Computed values

Ga$_{2}$Mn$_{2}$Se$_{5}$ in P-3m1, No. 164 was studied in BEEF-vdW (remark: not the ground state), where its mean atomic volume equals 25 Å3/atom.
NaSbS$_{2}$ in C2/m, No. 12 (biaxially strained by -1.5% in the (001) plane) was studied in PET-OMAD-S (machine-learned potential), where its mean atomic volume equals 22 Å3/atom. As measured, unstrained NaSbS2 (P-1) has a volume of 23.95 Å³/atom (diffraction).
ZnCaSr$_{4}$ in P4/mmm, No. 123 was studied in DFT-PBEsol, where its mean atomic volume equals 42 Å3/atom.
Within DFT-r2SCAN, AlZn$_{3}$ScO$_{6}$ in R3m, No. 160 (biaxially strained by -1.5% in the (11-20) plane) is found to have a mean atomic volume of 11 Å3/atom.
Within rVV10, C$_{14}$H$_{10}$N$_{4}$O$_{4}$ in P-1, No. 2 (under 1.5 GPa) is found to have a mean atomic volume of 9 Å3/atom. In experiments on C14H10N4O4 (P-1) at ambient pressure, the volume is 10.53 Å³/atom (298 K, diffraction).
Within MACE-MPA-0 (machine-learned potential), NiAlO$_{3}$ in R3c, No. 161 is found to have a mean atomic volume of 9 Å3/atom.
GaLa$_{2}$Te in Cmcm, No. 63 was studied in DFT-PBEsol, where its mean atomic volume equals 30 Å3/atom.
Within DFT-PBEsol, CoUP$_{2}$ in P4/nmm, No. 129 (uniaxial strain ∥ [001]: +3%) is found to have a mean atomic volume of 15 Å3/atom.
Ni3AgSn3 in Cm was studied in DFT-r2SCAN, where its mean atomic volume equals 17 Å3/atom.
Within PET-OMat-S (machine-learned potential), GeSe in P6$_{3}$/mmc, No. 194 (under 0.5 GPa) is found to have a mean atomic volume of 23 Å3/atom. Measurements on GeSe (Pnma) at ambient pressure find a volume of 22.57 Å³/atom (diffraction).
Within DFT-r2SCAN, WTi3O8 in Immm is found to have a mean atomic volume of 11 Å3/atom.
PtCs$_{2}$F$_{6}$ in Fm-3m, No. 225 was studied in DFT-r2SCAN, where its mean atomic volume equals 20 Å3/atom.